First-principles data

We ran PBEsol on ordered LiIn₀.₅Ga₀.₅SeTe (space group Aem2) and found that its formation energy per atom is -0.7 eV atom⁻¹.

When RhCu₃Al₄ (space group P4/mmm) is calculated with optB88-vdW (remark: doubtful: it includes the strain energy of another functional's geometry), the formation energy per atom is -0.4 eV atom⁻¹.

When BaBiCuSe₃ (space group Cmcm) is calculated with MACE-MPA-0 (machine-learned potential), the formation energy per atom is -0.9 eV atom⁻¹.

When BaSiP₂O₈ (space group C2/m) is calculated with HSE06, the formation energy per atom is -2.8 eV atom⁻¹.

We ran SevenNet-0 (machine-learned potential) on VPt₃ (space group Pmmn) and found that its formation energy per atom is -0.5 eV atom⁻¹. In experiments on VPt3 (I4/mmm), the formation enthalpy is -110 kJ/mol (direct synthesis calorimetry at 1473 K).

We ran rSCAN on ordered Ta₀.₅Nb₀.₅Co₂ (space group P-3m1) (remark: doubtful: it includes the strain energy of another functional's geometry) and found that its formation energy per atom is -0.1 eV atom⁻¹.

When Sr₁₂Ag₂MgIn (space group Cmmm) is calculated with MACE-MPA-0 (machine-learned potential), the formation energy per atom is -0.1 eV atom⁻¹.

When Ba₂CoAgN (space group P4/mmm) is calculated with PET-OMat-S (machine-learned potential), the formation energy per atom is -0.3 eV atom⁻¹.

We ran AM05 on BaPbAl₄Se₄Te₄ (space group C222) (remark: doubtful: it includes the strain energy of another functional's geometry) and found that its formation energy per atom is -0.8 eV atom⁻¹.

We ran SevenNet-l3i5 (machine-learned potential) on Mn₂CoFe₃ (space group Cmmm) and found that its formation energy per atom is 0.0 eV atom⁻¹.

We ran PBEsol on CsHg2P (space group I41/amd) and found that its formation energy per atom is 0.1 eV atom⁻¹.

When CoPt₄Ni₃Si₄ (space group Pm) is calculated with SevenNet-0 (machine-learned potential), the formation energy per atom is -0.6 eV atom⁻¹.